{"formula": "CuNbSe₃", "sg": "C2/m", "xc": "GGA-PBEsol", "density of states within about 0.4 eV of the Fermi level [states/eV per atom]": 0.339}
{"formula": "Al₃As₂B₂Sb₃", "sg": "R3m", "xc": "PET-MAD-S 1.6 (machine-learned potential)", "formation energy [eV per atom]": 0.06}
{"formula": "Ga₄Se₇TeTl₄", "sg": "P3m1", "xc": "DFT-LDA", "remark": "doubtful: it includes the strain energy of another functional's geometry", "formation energy [eV per atom]": -0.29}
{"formula": "H₆MgSr₂", "sg": "P-3m1", "case": "+1% uniaxial strain parallel to [11-20]", "xc": "PET-MAD-S 1.6+D3(BJ) (machine-learned potential)", "volume [Å³ per atom]": 11.9}
{"formula": "CuNi₃Pt₄", "sg": "P4/mmm", "case": "under an applied pressure of 5 GPa", "xc": "HSE06 hybrid DFT", "net magnetic moment [μB per atom]": 0.58}
{"formula": "molybdenum disulfide", "sg": "P-6m2", "case": "under an applied pressure of 2 GPa", "xc": "rev-vdW-DF2", "hole mass (harmonic mean over directions) [m_e]": 0.769, "median energy of the optical transitions [eV]": 3.913, "measured": "MoS2 (2H, P63/mmc) at ambient pressure: hole mass 0.8 m_e (in the basal plane, 20 K, ARPES)"}
{"formula": "Ba₂LaNbO₆", "sg": "C2/m", "xc": "r2SCAN meta-GGA", "shear modulus (Hill average) [GPa]": 44.17, "Young's modulus (Hill average) [GPa]": 119.0, "Poisson's ratio (Hill average)": 0.347, "longitudinal speed of sound in a polycrystal [km/s]": 5.518, "transverse speed of sound in a polycrystal [km/s]": 2.671}
{"formula": "As2SeO6", "sg": "Ccce", "xc": "HSE06 hybrid DFT", "onset of strong absorption (10 per μm) [eV]": 3.576, "reflectance at 589 nm [%]": 21.59, "refractive index at 589 nm": 2.736, "extinction coefficient at 589 nm": 0.000, "refractive index at 193 nm": 2.568, "extinction coefficient at 193 nm": 1.786}
{"formula": "Co₂FeTa₂", "sg": "Immm", "xc": "EAM (force field)", "remark": "doubtful: it relaxed to a cell whose proportions differ from the given one's by over 8%; without LO-TO splitting", "highest zone-center phonon frequency [cm⁻¹]": 376}
{"formula": "Br₂Cl₄K₂Te", "sg": "I4/mmm", "xc": "GGA-PBEsol", "formation energy [eV per atom]": -1.25}
{"formula": "Au₄MgP₂", "sg": "P4₂/mnm", "xc": "r2SCAN meta-GGA", "density [g/cm³]": 11.08, "mean distance to the nearest neighbour [Å]": 2.398, "lattice constant a [Å]": 8.044, "lattice constant c [Å]": 4.049, "mean distance from the Au site to its 9 nearest neighbours [Å]": 2.923}
{"formula": "La₅PSb₄", "sg": "I4/mmm", "xc": "PET-OMat-S (machine-learned potential)", "formation energy [eV per atom]": -1.30}
{"formula": "CaLa₂O₆Ti", "sg": "R-3", "xc": "MACE-MPA-0 (machine-learned potential)", "formation energy [eV per atom]": -3.43}
{"formula": "In₂Mg₃Pt₂", "sg": "R-3m", "case": "fixed Mg₃Ni₂In₂ cell", "xc": "DFT-LDA", "density of states within about 0.2 eV of the Fermi level [states/eV per atom]": 0.273}
{"formula": "SrMg3PbN4", "sg": "P-1", "case": "P1 order with 27% unlike pairs", "xc": "GW (G0W0 from r2SCAN)", "remark": "doubtful: a label or description may not fit the structure that was computed", "calculated band gap [eV]": 1.34}
{"formula": "PtRu₂W", "sg": "Amm2", "xc": "HSE03", "calculated band gap [eV]": 0.00}
{"formula": "Co₂RuSi₄W₂", "sg": "P3m1", "xc": "GGA-PBEsol", "bulk modulus [GPa]": 216}
{"formula": "Cs₂F₆NNa", "sg": "Fm-3m", "case": "under an applied pressure of 6 GPa", "xc": "rev-vdW-DF2", "mean electron effective mass [electron masses]": 1.51}
{"formula": "AsB₄P₂Sb", "sg": "Pm", "case": "under +1.5% shear between [010] and [001]", "xc": "HSE06 hybrid DFT", "calculated band gap [eV]": 0.93}
{"formula": "O₆Pt₃Tc", "sg": "Cmmm", "xc": "AM05", "calculated band gap [eV]": 0.00}
{"formula": "Pb₄S₇SeZn₄", "sg": "P3m1", "xc": "HSE06 hybrid DFT", "remark": "doubtful: so small a gap may close between the k-points", "calculated band gap [eV]": 0.04}
{"formula": "In2Au2Sn3", "sg": "I4/mmm", "case": "+1% uniaxial strain along [010]", "xc": "GGA-PBEsol", "density of states within about 0.2 eV of the Fermi level [states/eV per atom]": 0.416}
{"formula": "V2OF5", "sg": "C2", "case": "-1.2% biaxial strain in the (001) plane", "xc": "r2SCAN meta-GGA", "spin polarisation near the Fermi level [%]": 100, "largest spin moment on one atom [μB]": 1.525}
{"formula": "CuVZn₂", "sg": "P4/mmm", "xc": "GGA-PBEsol", "remark": "not the ground state", "bulk modulus [GPa]": 130}
{"formula": "C₂GeSeTi₄", "sg": "P-6m2", "case": "fixed Ti₄SnC₂Se cell", "xc": "r2SCAN meta-GGA", "mean distance to the nearest neighbour [Å]": 2.322, "mean distance from the Ge site to its 12 nearest neighbours [Å]": 3.035}
{"formula": "Al₂InNSb₂", "sg": "Cm", "xc": "OFR2", "density of states within about 0.2 eV of the Fermi level [states/eV per atom]": 0.243}
{"formula": "MoMnF5", "sg": "C2/c", "xc": "rMS-RPBEl", "net magnetic moment [μB per atom]": 0.29}
{"formula": "CoMgMn₂", "sg": "F-43m", "xc": "r2SCAN meta-GGA", "remark": "not the ground state", "volume [Å³ per atom]": 14.3}
{"formula": "H₆Sr₂Zn", "sg": "P-3m1", "xc": "GGA-PBEsol", "formation energy [eV per atom]": -0.41}
{"formula": "Ga₃N₄Sc", "sg": "P-43m", "xc": "HSE06 hybrid DFT", "volume [Å³ per atom]": 12.1}
{"formula": "CuPdSr₄Zn₂", "sg": "P-6", "xc": "vdW-DF3-opt2", "remark": "doubtful: it includes the strain energy of another functional's geometry", "energy relative to the P-6m2 order [meV/atom]": 0.557}
{"formula": "MnSn6", "sg": "Cmcm", "case": "at 2 GPa", "xc": "r2SCAN meta-GGA", "lattice constant a [Å]": 8.930, "lattice constant b [Å]": 6.663, "lattice constant c [Å]": 11.57, "density [g/cm³]": 7.401, "mean distance to the nearest neighbour [Å]": 2.877, "shortest distance from Mn to its first shell of neighbours [Å]": 2.795}